Simulation summary

- rhombohedral Na$_{2}$Mg(CO$_{3}$)$_{2}$ (R-3), at the r2SCAN geometry: AFQMC, under hydrostatic pressure (remark: in a supercell of 11 atoms, carried to the infinite crystal by the RPA) bulk modulus 70 GPa; vs measured: bulk modulus 68.6 GPa (single crystal, synchrotron single-crystal XRD in a diamond-anvil cell)
- rock-salt potassium iodide: PBE bulk modulus 11 GPa; vs measured: bulk modulus 11.51 GPa (NaCl structure, ultrasonic)
- β-carborundum: r2SCAN+D4 bulk modulus 230 GPa; vs measured: bulk modulus 225 GPa (zinc blende (3C, beta), quoted earlier experiment)
- B1 strontium monotelluride: B3LYP bulk modulus 32 GPa; vs measured: bulk modulus 40 GPa (powder, high-pressure X-ray diffraction)
- hexagonal CrH (P63/mmc): revPBE bulk modulus 239 GPa; vs measured: bulk modulus 248 GPa (298 K, DAC XRD compression)
- huntite-type gadolinium ferroborate: BEEF-vdW bulk modulus 150 GPa
- ZrB12 (Fm-3m): r2SCAN+D4 bulk modulus 243 GPa; vs measured: bulk modulus 234 GPa (from elastic constants measured at low temperature)
- zircon terbium orthovanadate: rVV10 bulk modulus 135 GPa; vs measured: bulk modulus 122 GPa (zircon, powder, 300 K, high-pressure synchrotron XRD)
- cubic trihafnium tetranitride (I-43d): PET-MAD, Reuss's bound at 300 K, on a structure that the potential relaxed and DFT didn't bulk modulus 213 GPa; vs measured: bulk modulus 227 GPa (powder, compression measurements)
- cubanite (CuFe$_{2}$S$_{3}$): PBE0 bulk modulus 65 GPa; vs measured: bulk modulus 64 GPa (orthorhombic cubanite, powder, 300 K, XRD volume compression)
- rutile titanium(IV) oxide (P4$_{2}$/mnm): PBE bulk modulus 208 GPa; vs measured: bulk modulus 206 GPa (rutile)
- tetragonal ZrSiS (zirconium silicon sulfide) (P4/nmm): r²SCAN bulk modulus 133 GPa; vs measured: bulk modulus 141 GPa (tetragonal PbFCl-type, high-pressure synchrotron XRD)
- hercynite (ferrous aluminate): r2SCAN+D3 (remark: D3 may have made this false) bulk modulus 212 GPa; vs measured: bulk modulus 211 GPa
- CuInTe2 (I-42d): PBE+D3 bulk modulus 49 GPa; vs measured: bulk modulus 45 GPa (at room temperature)
- Be4Si2O7(OH)2 (Cmc21): r2SCANh bulk modulus 77 GPa; vs measured: bulk modulus 70 GPa (bertrandite, single crystal, isothermal, static compression)
- scheelite-type BaMoO4 (I41/a): vdW-DF3-opt2 bulk modulus 64 GPa; vs measured: bulk modulus 56 GPa (scheelite, high-pressure synchrotron powder X-ray diffraction)